Crystal & Theory & Atomic volume [Å3/atom] & measured \\
\hline
α-SnSe & r2SCAN+rVV10 & 27.4 & SnSe (Fm-3m): volume 27.27 Å³/atom (diffraction) \\